DFT results

- Tl2Hg3Se4 (space group C2/c, No. 15), pH: 7: a Pourbaix diagram (r²SCAN, with tabulated energies of ions and oxides) maximum aqueous decomposition free energy ΔG_pbx between −0.7 and 0.7 V at pH 7 0.51 eV per atom, maximum fraction of atoms other than O and H dissolved or released as gas at pH 7 between −0.7 and 0.7 V 67 %, volume ratio of oxygen-containing solid products to the parent phase at its least stable potential between −0.7 and 0.7 V at pH 7 0.0